DFT results

Task: estimate the LDA result for ordered Hf0.5Zr0.5NiSi2 (Pm) (biaxial ε∥ = +3%, (001) plane).
Answer: density of states within about 0.2 eV of the Fermi energy 0.339 states/eV per atom, E_strained − E_unstrained 17.67 meV per atom and mean in-plane stress (negative in compression) 6.473 GPa

Q: What does EAM (force field) give for FeTi (Pm-3m) (remark: without LO-TO splitting)?
A: The ω_max(Γ) is 267 cm⁻¹.

Task: estimate the PET-OMAD-S (machine-learned potential) result for Mg5LaY4 (P4/mmm).
Answer: lowest optical-branch frequency at the BZ center (negative for an imaginary mode) 51.11 cm⁻¹

Task: estimate the r2SCAN result for Si2GeO6 (C222) (biaxial ε∥ = +2%, (001) plane) (remark: doubtful).
Answer: harmonic average of the effective mass of holes over crystal directions 2.813 m0 and E_strained − E_unstrained 4.068 meV per atom

Task: estimate the PET-OMat-S (machine-learned potential) result for CoPtAl6 (P-6m2).
Answer: formation energy per atom -0.46 eV per atom

Task: estimate the GW (G₀W₀@LDA) result for cubic caesium lead bromide (Pm-3m).
Answer: computed direct band gap 2.796 eV

Q: What does r2SCAN give for ordered PbSnTe0.5S0.5Se (P4/mmm) ((100) plane strained biaxially by +1.5%, remaining dimensions unchanged)?
A: The E_strained − E_unstrained is 4.029 meV per atom and the mean in-plane stress (negative in compression) is 1.368 GPa.

Task: estimate the PET-OMat-S (machine-learned potential) result for ordered KTa0.5Nb0.5O3 (P4/mmm) (+4.5% [100] uniaxial strain).
Answer: E_strained − E_unstrained 25.68 meV per atom and uniaxial stress σ (positive in tension) 13.01 GPa

Q: What does SCAN give for antifluorite dirubidium selenide (Fm-3m) (at 4 gigapascals)?
A: The computed VBM–CBM gap is 2.47 eV.

Q: What does r2SCAN give for vacancy-ordered double perovskite cesium hexachlorotellurate(IV) (biaxial ε∥ = +1%, (001) plane) (remark: without LO-TO splitting)?
A: The ω_max(Γ) is 279 cm⁻¹.
Experiment gives unstrained Cs2TeCl6 (Fm-3m) a highest zone-centre phonon of 286 cm⁻¹ (powder, Raman).

Task: estimate the PBE result for PtNiSi (F-43m) (at 15 GPa).
Answer: V/N 13.7 Å^3/atom

Task: estimate the RPBE result for HfWO5 (Pmn2_1).
Answer: electron band mass 0.76 m0

Q: What does r²SCAN+rVV10 give for NbSSe (R3m)?
A: The density of states within about 0.2 eV of the Fermi energy is 0.896 states/eV per atom and the average Fermi velocity is 2.239 10⁵ m/s.

Q: What does PBE+U give for Ba3Os2MnO9 (P3m1)?
A: The V/N is 13.8 Å^3/atom.

Task: estimate the r²SCAN+rVV10 result for CdZnS2 (Ima2).
Answer: electron band mass 0.17 m0

Task: estimate the r²SCAN+D3(BJ) result for Ta2VMoS8 (Pmm2).
Answer: theoretical density 5.705 g/cm^3, average nearest-neighbour interatomic distance 2.413 Å, lattice parameter a 3.249 Å, cell length b 12.15 Å, c-axis lattice parameter 5.641 Å and average V-site bond length (6 nearest neighbors) 2.368 Å